Computed values

TiMoS$_2$Se$_2$ (P3m1) by PBE+D3(BJ) => a-axis lattice constant 3.285 Å, c 12.18 Å, density ρ 5.336 g/cc, average nearest-neighbor distance 2.451 Å
Ti$_3$VO$_8$ (Cmmm), +1.2% biaxial strain in the (100) plane by DFT (PBEsol) => longest Ti–X distance (X = first-shell neighbor) 2.012 Å, ε$_⊥$ (normal to the (100) plane) -0.435 %
PdCoSi$_4$ (R-3m) by DFT (PBE) => DOS within ~0.2 eV of E$_F$ 0.176 states/eV per atom
rhombohedral Cr2S3 (R-3) by DFT (PBE) (remark: not the ground state) => magnetic moment 1.20 μ_B/atom
HfZrSiPd (Pm) by DFT (r2SCAN) => heat of formation -0.69 eV/atom
P-AuBr, -1.2% biaxial strain in the (001) plane by DFT-LDA => electron effective mass 0.62 m0
Zn$_4$V$_2$O$_9$ (P-3c1) by PBE+U => maximum local spin moment 0.000 Bohr magnetons
ordered GaP$_{0.25}$As$_{0.25}$Sb$_{0.5}$ (Pm) by SevenNet-l3i5 (machine-learned potential) => heat of formation -0.24 eV/atom
ordered In$_{0.2}$Ga$_{0.4}$Al$_{0.4}$As (I-4m2), +3% biaxial strain in the (001) plane, other dimensions held by r2SCAN+D3(BJ) => reciprocal of the direction-averaged inverse hole effective mass 0.129 m0
cubic K$_3$Sb, on the lattice of K3Bi by PET-MAD-S 1.6 (machine-learned potential) (remark: without LO-TO splitting) => highest-frequency Γ mode without LO–TO splitting 112 cm^-1
WSiC$_2$ (P-4m2) by DFT (PBEsol) (remark: without LO-TO splitting) => highest-frequency Γ mode without LO–TO splitting 720 cm^-1
ordered Na$_{0.5}$Li$_{0.5}$Si (Imm2), at 6 GPa by DFT (PBE) => longest Na–X distance (X = first-shell neighbor) 2.839 Å, volume change -24.47 %
SnCuO$_2$ (P4mm) by PBE+D3(BJ) (remark: doubtful) => c 4.060 Å, average distance from the Cu site to its 4 nearest neighbors 1.962 Å
LiAlS$_2$ (R-3m) by mBJ => calculated band gap 3.55 eV
WO$_2$Se (P4/mmm) by DFT (PBE) => wavenumber of the lowest-lying optical phonon at the Brillouin zone centre (negative if imaginary) -194.7 cm^-1
Y$_2$SeTe$_2$ (P-6m2), on the lattice of Y2STe2 by DFT (PBE) => wavenumber of the lowest-lying optical phonon at the Brillouin zone centre (negative if imaginary) -69.85 cm^-1, ⟨ε$_∞$⟩ 7.722, directionally averaged long-wavelength refractive index 2.779
ordered CuIn$_{0.5}$Ga$_{0.5}$O$_2$ (P-3m1) by PBE+D3 => calculated lowest direct bandgap 0.902 eV
PbSnO$_3$ (Amm2) by GW (G0W0@PBE) => calculated band gap 1.90 eV [experimental value: PbSnO3 (Fd-3m): band gap = 2.8 eV (powder, UV-vis diffuse reflectance)]
Mg$_2$CdZn$_3$O$_6$ (Cm), -1.5% uniaxial strain along [001] by DFT (PBEsol) => V/N 12.4 Å³ per atom
CdZn5O6 (Pmm2), +2.4% biaxial strain in the (001) plane by PET-OMAD-S (machine-learned potential) => E$_{strain}$ 3.535 meV/atom, avg. in-plane stress (+ = tension) 1.897 GPa
Ta$_2$O$_5$ (Cmmm), -3% uniaxial strain along [100] by DFT (PBE) (remark: without LO-TO splitting) => highest-frequency Γ mode without LO–TO splitting 843 cm^-1
AlB$_5$N$_6$ (P3m1), +2% uniaxial strain along [1-100], other dimensions held by DFT (PBE) => average nearest-neighbor distance 1.584 Å, min. Al–1NN distance 1.749 Å, longest Al–X distance (X = first-shell neighbor) 1.912 Å
BaO$_2$ (Pnma), at 3 GPa by DFT (PBE) (remark: doubtful) => reciprocal of the direction-averaged inverse hole effective mass 2.451 m0
VNbSe$_4$ (Cmmm), -1% biaxial strain in the (001) plane by DFT (PBEsol) => V/N 20.9 Å³ per atom
rutile SnO$_2$ by SCAN => calculated band gap 1.60 eV [experimental value: band gap = 3.6 eV (300 K, optical)]
Ba$_2$BiTaS$_6$ (R-3) by PET-OMat-S (machine-learned potential) => elastic stiffness constant C$_{11}$ 89.01 GPa, elastic stiffness constant C$_{12}$ 61.09 GPa, elastic stiffness constant C$_{13}$ 39.61 GPa, elastic stiffness constant C$_{33}$ 71.54 GPa, elastic stiffness constant C$_{44}$ -11.02 GPa
Mn$_2$P$_2$O$_7$ (P2$_1$/c) by DFT-LDA (remark: not the ground state) => min. Mn–1NN distance 2.068 Å, longest Mn–X distance (X = first-shell neighbor) 2.253 Å
SrTl (Pm-3m), -1.2% biaxial strain in the (001) plane by DFT (PBE) => wavenumber of the lowest-lying optical phonon at the Brillouin zone centre (negative if imaginary) 87.90 cm^-1
Li4CaZnSn2 (R-3m) by MACE-MPA-0 (machine-learned potential) => elastic stiffness constant C$_{44}$ 6.52 GPa, VRH Poisson's ratio 0.334, longitudinal wave velocity of the polycrystalline aggregate 3.250 km/s, shear sound speed (polycrystalline) 1.624 km/s, Debye characteristic temperature from elastic data 200.0 K
Sn$_2$GeC (P3m1) by DFT (PBEsol) => V/N 21.7 Å³ per atom
Bi2Sr2CaCu2O8 (I4/mmm) by PBE+D3 (remark: doubtful: it includes the strain energy of another functional's geometry) => heat of formation -1.68 eV/atom
corundum-type Co$_4$Nb$_2$O$_9$ by PBE+U => calculated band gap on the k-point mesh, which may exceed the true gap (0 if below 0.1 eV) 2.15 eV